Computed values

When AgNaF4 (I4/mcm) is measured, the volume is 13.50 Å³/atom (diffraction). r2SCANh gives AgNaF$_{4}$ (I4/mcm) a volume per atom of 13.1 A^3/atom.
DFT-r2SCAN gives Nb$_{5}$Ge$_{4}$ (Pnma) a shear modulus of 73 GPa and an E of 192 GPa.
DFT-r2SCAN predicts that the (210) surface of CoB (Pnma) (no spin) has a surface energy of 2.43 J m-2.
r2SCAN+rVV10 predicts that GaS$_{2}$ (P2$_{1}$) has an enthalpy of formation of -0.54 eV per atom.